Calculations on ZnHg2Cd3S6 in No. 156 with Stillinger-Weber (force field) yield a volume per atom of 24 A^3/atom. With GGA-PBEsol, we obtain for PdTa in No. 129 ([100] axis strained uniaxially by +1%) a volume per atom of 16 A^3/atom. Calculations on PdCu2Te6 in P-31m (+1.5% biaxial strain in the (0001) plane) with HSE yield a computed band gap of 0.0 eV. Calculations on RbMgSb in P4/nmm with PBEsol+D3(BJ) yield a heat of formation of -0.7 eV/atom. Calculations on C15 Pt2Pu with optB86b-vdW yield a magnetization M of 1.7 Bohr magnetons per atom. Calculations on ZnAgLaSr in No. 6 (Pm ordering, 50% unlike pairs) with PET-MAD-S 1.6 (machine-learned potential) yield a total-energy difference E − E(ordered Amm2) of -10.12 meV/atom. With OFR2, we obtain for Ag3NiCo2 in No. 156 ((0001) in-plane biaxial strain of +2%, no out-of-plane cell relaxation) a density of electronic states g(E) within roughly 0.2 eV on either side of the Fermi level of 0.885 states/eV per atom, a spin polarization around the Fermi energy of -64.66 % and a highest spin magnetic moment among all atomic sites of 1.893 μ_B. With HSE12, we obtain for HgK2SiTe4 in No. 132 (P-42m ordering, 0% unlike pairs) a computed band gap of 0.8 eV. Calculations on ordered Ga0.75Al0.25Se0.75S0.25 in No. 156 (pressurized to 1.5 GPa) with HSE06+D3(BJ) yield a computed minimum direct energy gap of 2.220 eV and a median of the optical transition energies of 6.027 eV. With HSE, we obtain for GaHf2C in No. 160 (pressurized to 4 GPa) (remark: doubtful: the average over energy may be far from the value at the Fermi level itself, and can even change the other way) a density of electronic states g(E) within roughly 0.2 eV on either side of the Fermi level of 0.188 states/eV per atom. Calculations on HgCuAgGeSe4 in No. 40 ([100] axis strained uniaxially by -2.4%) with CHGNet 0.3.0 (machine-learned potential) yield an E_strained − E_unstrained of 0.390 meV/atom and an applied uniaxial stress (σ > 0 for tension) of -0.176 GPa. Calculations on Ga2In in No. 139 ([100] axis strained uniaxially by +1%) with GGA-PBEsol yield a volume per atom of 20 A^3/atom. With r²SCAN, we obtain for D022 Al3Nb a heat of formation of -0.5 eV/atom. Calculations on SiO2 in No. 9 with HSE yield a lattice parameter a of 5.102 Å, a b lattice parameter of 8.779 Å, a c of 8.392 Å, a theoretical density of 2.124 g/cm3, a mean nearest-neighbour (NN) spacing of 1.605 Å and a β (conventional cell) of 91.18 deg. Experiment gives it a = 18.49, b = 4.991 Å (single crystal, single-crystal X-ray diffraction, on the paper's own axes) and a density of 2.27 g/cm³ (tridymite (monoclinic)). With MACE-MPA-0 (machine-learned potential), we obtain for Cr2MnSiSe6 in No. 146 a heat of formation of -0.4 eV/atom. With r²SCAN, we obtain for Zn3Be3S4Te2 in No. 156 (-0.75% equibiaxial strain in (0001)) a volume per atom of 19 A^3/atom. Calculations on AuCl3 in No. 14 ((001) in-plane biaxial strain of +3%, no out-of-plane cell relaxation) with r²SCAN+rVV10 yield a computed band gap of 1.5 eV. With PET-MAD-S 1.6 (machine-learned potential), we obtain for LuYN2 in No. 164 (+2.4% equibiaxial strain in (0001)) a volume per atom of 14 A^3/atom. Calculations on Al2Fe3Ti in No. 123 (-2.4% equibiaxial strain in (001)) with PBEsol+SOC yield a magnetization M of 0.2 Bohr magnetons per atom. Calculations on Hf5C4O in No. 71 with GAM yield a computed band gap of 0.0 eV. Calculations on Cu3Ti2 in No. 139 (-0.5% equibiaxial strain in (001)) with EAM (force field) yield an E_strained − E_unstrained of 0.103 meV/atom and an avg. in-plane stress (+ = tension) of -0.256 GPa. With OFR2, we obtain for CoPtSr2Si2 in No. 115 ((001) in-plane biaxial strain of +1.6%, no out-of-plane cell relaxation) a density of electronic states g(E) within roughly 0.2 eV on either side of the Fermi level of 0.620 states/eV per atom and an avg. in-plane stress (+ = tension) of 1.799 GPa. Calculations on NiTi2F9 in No. 164 with r²SCAN (remark: doubtful) yield a heat of formation of -3.3 eV/atom. Calculations on ordered NaAuSe0.5S2.5 in No. 5 with GGA-PBEsol (remark: doubtful) yield a harmonic average of the effective mass of holes over crystal directions of 1.371 m₀. Calculations on Mn8C in No. 225 with MACE-MPA-0 (machine-learned potential) yield a longitudinal sound speed in the polycrystalline material of 5.988 km/s, a transverse acoustic velocity v_T in polycrystalline form of 3.059 km/s and a θ_D from the mean sound velocity of 461.3 K. Calculations on PbInI3 in No. 63 with AM05 yield a bulk modulus B of 21 GPa. Calculations on MnBaAs2O8 in No. 12 with GGA-PBEsol (remark: doubtful) yield a harmonic average of the effective mass of holes over crystal directions of 2.523 m₀. Calculations on antifluorite K2ReCl6 in Fm-3m (+3% uniaxial strain along [001]) with LDA (remark: not the ground state) yield a highest spin magnetic moment among all atomic sites of 2.084 μ_B. Experiment gives unstrained K2ReCl6 (Fm-3m) an ordered moment of 2.6 μB (for Re, 4.2 K). With r²SCAN+D3(BJ), we obtain for CO2 phase I ([110] axis strained uniaxially by +1.5%) an E_strained − E_unstrained of 0.269 meV/atom and an applied uniaxial stress (σ > 0 for tension) of 0.295 GPa. Calculations on CuSF in No. 12 with LDA (remark: doubtful: it includes the strain energy of another functional's geometry) yield a heat of formation of -0.8 eV/atom. Calculations on NiRu5Si6 in No. 12 with MACE-MPA-0 (machine-learned potential) yield a wavenumber of the lowest-lying optical phonon at the Brillouin zone centre (negative if imaginary) of 80.15 cm-1. Calculations on Np in No. 129 with BEEF-vdW yield a volume per atom of 19 A^3/atom. In experiments on Np (Pnma), the volume is 19.22 Å³/atom (diffraction).